Calculated properties

With SCAN+rVV10, we obtain for C₁₈H₁₀Cl₂N₂O₄ in P2₁/c (pressure: 3 GPa) an atomic volume of 8.7 Å³/atom. As measured, C18H10Cl2N2O4 (P21/c) at ambient pressure has a volume of 10.73 Å³/atom (300 K, diffraction). Calculations on 4H-zinc sulfide with Stillinger-Weber (force field) yield an atomic volume of 19.7 Å³/atom. Experiment gives it a volume of 19.81 Å³/atom (4-layer polytype, diffraction). Calculations on Mg₄Pt₂GaSn in P6̄m2 ([11̄00] axis strained uniaxially by -0.5%) with SevenNet-0 (machine-learned potential) yield an atomic volume of 19.0 Å³/atom. With GGA-PBEsol, we obtain for Mg₄Ge₃Se₅Te₂ in R3m (biaxial ε∥ = -1%, (0001) plane) an atomic volume of 22.1 Å³/atom. Calculations on C5H6N2O4 in P-1 (+3% biaxial strain in the (010) plane) with r²SCAN+D3(BJ) yield an atomic volume of 9.6 Å³/atom. In experiments on unstrained C5H6N2O4 (P-1), the volume is 9.88 Å³/atom (293 K, diffraction). Calculations on MnCr₅ in Cmmm with GGA-PBEsol yield an atomic volume of 11.0 Å³/atom. Calculations on V3Fe4 in I4/mmm with GGA-PBEsol (remark: doubtful) yield an atomic volume of 11.6 Å³/atom. Calculations on Hg2Zn3S2Te3 in R3m with Stillinger-Weber (force field) yield an atomic volume of 26.7 Å³/atom. Calculations on In₅AlP₃Sb₃ in Amm2 ([010] axis strained uniaxially by +0.8%) with HSE06 yield an atomic volume of 24.1 Å³/atom. Calculations on W₃MoO₁₂ in Pmmm with PET-MAD-S 1.6 (machine-learned potential) yield an atomic volume of 13.7 Å³/atom. Calculations on NpIn₃ in Pm3̄m with r²SCAN yield an atomic volume of 24.8 Å³/atom. Calculations on Hg₃TeSe₂ in Cmc2₁ ([001] axis strained uniaxially by -2%) with Stillinger-Weber (force field) yield an atomic volume of 29.7 Å³/atom.